Calculated properties

Sc$_3$TaO$_7$ in C222$_1$ | r2SCAN | volume: 11.7 Å³ per atom
TiSiC$_2$ in P3m1 | PET-OMat-S (machine-learned potential) | energy of formation: -0.12 eV per atom
(100) IrPtSi$_2$ surface in Pmn2$_1$, 5.3 Å thin film | r2SCAN+rVV10 | calculated band gap: 0.00 eV
(110) fcc copper surface, 7.5 Å thin film | PBEsol | mean distance to the nearest neighbour: 2.467 Å | distance between the film's outermost nuclei: 6.161 Å | shortest distance between two atoms: 2.466 Å
BVS$_4$ in I-4 | PET-OMat-S (machine-learned potential) | bulk modulus: 20 GPa
ZrPtS$_2$Se$_2$ in Pm, 2D slab, 2 ML | optB88-vdW (remark: doubtful) | electron affinity: 4.96 eV
MnSe in P-3m1, neutral Mn vacancy, 36-atom cell, Se-rich | LDA (remark: doubtful: it includes the strain energy of another functional's geometry) | defect formation energy: -0.48 eV
BaSrCoNiO$_5$ in Pmmm | WC (remark: doubtful: the cell and its end members may not have kept one structure) | energy of mixing from Sr2CoNiO5 and Ba2CoNiO5 in the P4/mmm structure: 6.063 meV/atom
CdSnO3 in Pnma, (001) surface, 5.6 Å film | PBE | surface energy: 0.97 J/m²
rock-salt TiN in Fm-3m, (001) surface, 6.3 Å film | MACE-MPA-0 (machine-learned potential) | surface energy: 1.33 J/m²
(11-20) rhombohedral germanium(II) selenide surface in R3m, 11.7 Å thin film | PBEsol | ionization potential: 4.83 eV [measured: GeSe (orthorhombic layered, Pnma): ionisation energy = 5.48 eV (XPS)]
CaMg3H8 in Immm, neutral H vacancy (next to 1 Ca, 1 H and 2 Mg), 24-atom cell | r2SCAN | mean outward shift of the defect site's first shell of neighbours: 0.024 Å | largest shift of a host atom: 0.190 Å
(010) cotunnite-type calcium difluoride surface, 3.6 Å thin film | PBEsol | calculated smallest direct gap: 7.744 eV [measured: bulk CaF2 (Fm-3m): smallest direct gap = 12.1 eV (far-UV reflectance)]
TiGeSi in F222 | PBE | density of states within about 0.2 eV of the Fermi level: 0.374 states/eV per atom
Pb$_2$Cd$_2$Se$_3$S in I4/mmm | PBE (remark: doubtful: it includes the strain energy of another functional's geometry) | energy of formation: -0.50 eV per atom
r-boron nitride, 2D slab, 3 ML | rev-vdW-DF2 | mean distance to the nearest neighbour: 1.449 Å | height between the outermost atoms: 6.545 Å | mean spacing of the layers: 3.272 Å
GaAlN2, (11-20) film, about 8 Å thick, with In for the outermost Ga | PBEsol | ionization potential: 5.27 eV
(11-20) BeZrB surface in P-6m2, 6.8 Å thin film | r2SCAN | surface energy: 3.00 J/m²
Hf$_3$TaSe$_7$Te in P3m1, V$_{\mathrm{Se}}$ (q = 0) (site 2 of 7), 36 atoms per supercell | rev-vdW-DF2 | density of states within about 0.4 eV of the Fermi level: 0.277 states/eV per atom
CrSeTe in P3m1 | r2SCAN | net moment: 0.82 μB per atom
RuIrNiSi$_6$ in Imm2 | PBEsol | lattice constant a: 3.868 Å | lattice constant b: 5.684 Å | lattice constant c: 11.73 Å | density: 6.701 g/cm³ | mean distance to the nearest neighbour: 2.364 Å | shortest distance between two atoms: 2.341 Å
TaWMo2S8 in Pmm2, neutral Ta-on-Mo antisite (site 1 of 2), 24-atom cell, from the pure elements | vdW-DF-cx (remark: doubtful: it includes the strain energy of another functional's geometry) | defect formation energy: -0.43 eV
(110) LiAgCl$_2$ surface in P4/mmm, 8.0 Å thin film | RPBE | ionization potential: 4.74 eV
HfZrTi$_2$O$_8$ in Pm | PBEsol | bulk modulus: 44 GPa
Al$_2$AsSb in P-4m2, Sn$_{\mathrm{As}}$, 1 out of 8 | MACE-MPA-0 (machine-learned potential) | substitution energy: 1.34 eV
Hg$_5$S$_4$Te in I-4m2 | rSCAN (remark: doubtful: it includes the strain energy of another functional's geometry) | energy of formation: -0.19 eV per atom
Mo$_3$S$_4$SeTe in Cm, 2D slab, 3 ML | r2SCAN+D3(BJ) | cleavage energy: 0.48 J/m²
CuAu-ordered Ga$_2$SbAs in P-4m2, V$_{\mathrm{Sb}}$ (q = 0), 32 atoms per supercell | PBE | mean outward shift of the defect site's first shell of neighbours: -0.491 Å | largest shift of a host atom: 0.691 Å
(110) rock-salt indium mononitride surface, 11.5 Å thin film | revPBE | density of states within about 0.2 eV of the Fermi level: 0.163 states/eV per atom
BaCaPt$_3$O$_8$ in R3m | LDA (remark: doubtful) | mean distance to the nearest neighbour: 2.069 Å | lattice constant a: 6.324 Å
wurtzite AlN in P63mc, (10-10) surface, 13.5 Å film | PBE0@PBE | electron affinity: 2.25 eV [measured: AlN (wurtzite, P63mc): electron affinity = 1.9 eV (298 K)]
InGaP2 in P3m1 | PBEsol | calculated band gap: 0.61 eV [measured: Ga0.5In0.5P (alloy, F-43m): band gap = 1.98 eV]